compound	symmetry	system	theory	remark	result	expt.
ordered Zr0.25Ti0.75Si	Cm	+2% strain along [100], no Poisson relaxation	GGA-PBEsol	-	lowest optical phonon at the zone centre (negative if imaginary) 158.2 cm⁻¹	-
ordered IrBiTe0.25Se0.75	R3	-	vdW-DF3-opt1	-	computed band gap 0.36 eV	-
Cs6AgAu3I2	I4mm	-	LDA	-	computed band gap 1.00 eV	-
Y3Au2Ga	P4/mmm	-	BLYP	-	density of states within about 0.2 eV of the Fermi level 0.653 states/eV per atom	-
orthorhombic perovskite SrZrO3	Pnma	applied [010]–[100] shear of +6.75%	r2SCAN+D3(BJ)	-	computed band gap 4.11 eV	-
Hf3WCN3	Amm2	-	HISS+SOC	-	density of states within about 0.2 eV of the Fermi level 0.179 states/eV per atom	-
MgGa2S4	P-42m	-	PET-OMat-S (machine-learned potential)	-	volume 22.5 Å³/atom	MgGa2S4 (C2/c): volume 20.81 Å³/atom (diffraction)
Sc2Te3	P2_1/m	-	GGA-PBEsol	-	formation energy -1.22 eV/atom	-
Mg5HgO6	P-6m2	-	GGA-PBEsol	-	shear modulus (Hill average) 23.03 GPa; Young's modulus (Hill average) 64.85 GPa; elastic constant C11 155.9 GPa; elastic constant C12 145.1 GPa; elastic constant C13 77.56 GPa; elastic constant C33 159.4 GPa	-
Mg2ScNbO6	Fm-3m	-	HSE06	-	formation energy -2.51 eV/atom	-
3R-WSe2	-	+1% biaxial strain parallel to (0001), zero out-of-plane strain	rev-vdW-DF2	-	computed band gap 1.00 eV	unstrained WSe2 (2H, P63/mmc): band gap 1.2 eV (bulk, indirect)
Rb2SrMgSb2	P-4m2	at the lattice parameters of Rb2CaMgSb2	r2SCANh	-	computed smallest direct gap 2.085 eV	-
SrCaAgSb	F-43m	-	GGA-PBEsol	-	formation energy -0.69 eV/atom	-
SrAs2	P2_1/m	-	r²SCAN	-	mean distance from the Sr site to its 10 nearest neighbours 3.318 Å	-
NbPt2	Immm	-	LDA	-	density of states within about 0.4 eV of the Fermi level 0.565 states/eV per atom	-
Sr2CAs2ClBr	Cm	-	r²SCAN	without LO-TO splitting	highest zone-center phonon 1119 cm-1	-